First-principles data

Ba2Ru2N3F3 (space group Fmm2), +1.6% strain along [100], no Poisson relaxation
functional: DFT-PBE
mean distance to the nearest neighbour: 2.229 Å
shortest distance from Ru to its first shell of neighbours: 1.743 Å
longest distance from Ru to its first shell of neighbours: 1.859 Å

TaNb3N4 (space group Pmmm)
functional: MACE-MPA-0 (machine-learned potential)
remark: without LO-TO splitting
top optical phonon: 556 cm⁻¹

Rb2PtCl4 (space group P4/mmm), +1% [110] uniaxial strain
functional: DFT-PBE
volume: 32.5 Å³ per atom

Y5Pb3 (space group P6_3/mcm), +3% equibiaxial strain in (10-10), other strain components zero
functional: DFT (LDA)
density of states within about 0.4 eV of the Fermi level: 0.717 states/eV per atom

LiFeNb2O6 (space group Pmm2), pressure: 8 GPa
functional: DFT (LDA)
density of states within about 0.2 eV of the Fermi level: 0.456 states/eV per atom
spin polarisation near the Fermi level: -84.98 %
largest spin moment on one atom: 3.266 μB

FeNiGe (space group P6_3/mmc), (11-20) biaxial strain, ε = +2.4%
functional: LDA (VWN)
net moment: 0.75 μB per atom

Ca2ScVO6 (space group P2_1/c)
functional: CHGNet 0.3.0 (machine-learned potential)
remark: without LO-TO splitting
top optical phonon: 753 cm⁻¹

cubic perovskite BaZrO3, Amm2 starting geometry
functional: DFT-PBE
volume: 15.3 Å³ per atom
experiment: volume = 14.73 Å³/atom (diffraction)

NaLaVO4 (space group I4mm)
functional: vdW-DF-C09
density of states within about 0.2 eV of the Fermi level: 0.493 states/eV per atom
spin polarisation near the Fermi level: 86.34 %
largest spin moment on one atom: 0.663 μB

chalcopyrite BeSiN2 (space group I-42d), +2.4% [001] uniaxial strain
functional: DFT-r2SCAN
energy relative to the unstrained cell: 5.011 meV/atom
uniaxial stress, positive in tension: 8.292 GPa

Gd6Rh12PdHg4 (space group Im-3m)
functional: PBE+U
volume: 19.7 Å³ per atom

tetragonal LaOF (space group P4/nmm)
functional: DFT-PBE
density: 5.899 g/cm³
mean distance to the nearest neighbour: 2.386 Å
lattice constant a: 4.033 Å
lattice constant c: 6.018 Å
mean distance from the F site to its 18 nearest neighbours: 3.298 Å
experiment: a = 4.091, c = 5.837 Å (tetragonal, powder, phase in 20% SrO/LaF3 catalyst, XRD); LaOF (CaF2 type, Fm-3m): density = 6 g/cm³ (X-ray density from lattice constants, X-ray diffraction)

CaF2 (space group Fm-3m), +1% biaxial strain in the (001) plane
functional: GW (G₀W₀@PBE)
theoretical smallest direct gap: 10.46 eV
experiment: unstrained CaF2 (fluorite, Fm-3m): smallest direct gap = 11.7 eV (single crystal, Γ15-Γ1 interband transition, above exciton peak, reflection spectra)

Pt2NiCd (space group C2/m), (010) biaxial strain, ε = +0.5%
functional: LDA (VWN)
density of states within about 0.2 eV of the Fermi level: 0.956 states/eV per atom
mean Fermi velocity: 3.428 10⁵ m/s

Sb2GaAs3 (space group P3m1), at the lattice parameters of In2GaAs3
functional: DFT-PBEsol
mean distance to the nearest neighbour: 2.570 Å
mean distance from the Sb site to its 4 nearest neighbours: 2.673 Å

monoclinic Rb2MoO4, +2.25% [100] uniaxial strain
functional: DFT-PBE
remark: doubtful
mean electron mass: 2.15 electron masses

BaSrZr2O6 (space group P4/mmm), +1.5% biaxial strain in the (001) plane
functional: PBE0@PBE
theoretical band gap: 5.66 eV

RhCuAl4 (space group I422)
functional: DFT-PBE
volume: 15.4 Å³ per atom

CaMgF4 (space group Cmmm), +2.4% [100] uniaxial strain
functional: MACE-MPA-0 (machine-learned potential)
volume: 14.1 Å³ per atom

galena (PbS) (space group Fm-3m), started as rocksalt
functional: r2SCAN+rVV10
bulk modulus: 61 GPa
experiment: bulk modulus = 52.88 GPa (galena, 298 K)

InAlAsSb (space group R3m)
functional: DFT-PBE
remark: doubtful
shear modulus (Hill average): 25.52 GPa
Young's modulus (Hill average): 65.12 GPa
elastic constant C11: 86.91 GPa
elastic constant C12: 33.05 GPa
elastic constant C13: 25.29 GPa
elastic constant C33: 94.82 GPa

A15 Mo3Pt (space group Pm-3n)
functional: DFT-PBEsol
energy of formation: -0.12 eV per atom

MoSe2, isolated sheet, strained -0.5% along both in-plane axes
functional: RPBE
energy relative to the unstrained cell: 0.644 meV/atom
mean in-plane stress, positive in tension: -0.641 N/m

Sb (space group Im-3m)
functional: DFT-PBE
remark: doubtful: it includes the strain energy of another functional's geometry
energy relative to the Pm-3m structure: 189.1 meV/atom